Calculated properties

Compound & Space group & System & Theory & Remark & Highest optical phonon frequency at Γ [cm^-1] & measured \\
\hline
tantalum diselenide & P6_3/mmc & on the lattice of TaS2 & LDA & without LO-TO splitting & 319 & - \\
ruthenium & - & -1.2% biaxial strain in the (11-20) plane & MACE-MPA-0 (machine-learned potential) & without LO-TO splitting & 229 & - \\
lonsdaleite silicon & - & -0.5% biaxial strain in the (10-10) plane & PBEsol & without LO-TO splitting & 509 & unstrained Si (4-layer polytype, P63/mmc): highest zone-centre phonon = 516 cm⁻¹ (powder, Raman at room temperature) \\
vanadium ditelluride & - & two-dimensional (2D) nanosheet, on the lattice of MoTe2 & PBEsol & without LO-TO splitting & 306 & - \\